First-principles data

| Compound | Space group | Case | Method | Result | lab value |
|---|---|---|---|---|---|
| SrAuAs | P63/mmc | -3% biaxial strain in the (10-10) plane | vdW-DF-C09 | strain energy Es 16.78 meV atom⁻¹; mean in-plane normal stress in the tension-positive convention -3.866 GPa | - |
| Ba2Sb | #139 | - | PW91 | DOS near EF (about ±0.2 eV) 0.552 states/eV per atom | - |
| Co2Si | Pnma | - | DFT-LDA | DOS near EF (about ±0.4 eV) 1.004 states/eV per atom; spin polarization P close to the Fermi level -4.50 %; highest spin moment of any atom 0.209 μ_B | - |
| Ga3As2Sb | #8 | - | r²SCAN | formation energy from the elements -0.3 eV per atom | - |
| YB3O6 | #72 | +2.4% equibiaxial strain in (100) | PET-OMat-S (machine-learned potential) | mean atomic volume 10 A^3/atom | - |
| B2 MgAu | Pm-3m | - | PET-MAD-S 1.6 (machine-learned potential) | isotropic aggregate VP 3.319 km s⁻¹; vt (polycrystal) 1.670 km s⁻¹; Debye temperature from elastic constants 214.2 K | - |
| Al2SbP | R3m | - | GGA-PBEsol | length of lattice vector a 4.105 angstrom; cell length c 20.25 angstrom; ρ 3.485 g/cm^3; mean NN distance 2.450 angstrom | - |
| fct FePt | - | under 1.5 GPa | DFT-LDA | DOS near EF (about ±0.2 eV) 0.781 states/eV per atom; ⟨vF⟩ 4.306 10⁵ m/s; spin polarization P close to the Fermi level -10.66 %; highest spin moment of any atom 2.684 μ_B | FePt (P4/mmm): ordered moment 2.8 μB (for Fe, by neutron diffraction, on a bulk sample) |